First-principles data

Formula; Symmetry; System; Method; Remark; Result; experiment
B3 AlAs; -; -0.75% biaxial strain in the (110) plane; PBEsol; without LO-TO splitting; highest optical phonon frequency at Γ 360 cm^-1; unstrained AlAs (zinc blende, F-43m): highest zone-centre phonon = 363 cm⁻¹ (Raman)
BeH₂; P4₂/mnm, No. 136; -; LDA; -; wavenumber of the lowest-lying optical phonon at the Brillouin zone centre (negative if imaginary) 249.1 cm^-1; -
Ga₂AlSbAs₂; I-4m2, No. 119; -; PBEsol; -; atomic volume 24.7 Å³ per atom; -
zincblende CdTe; -; -; PBEsol; -; "longitudinal acoustic velocity (polycrystalline average) 3.209 km s⁻¹; transverse wave speed c_T in a polycrystalline solid 1.544 km s⁻¹; Debye characteristic temperature from elastic data 159.2 K"; longitudinal speed of sound = 3.35 km/s (zincblende), transverse speed of sound = 1.7 km/s (zincblende, 300 K), Debye temperature = 158 K (from elastic constants, from measured elastic constants)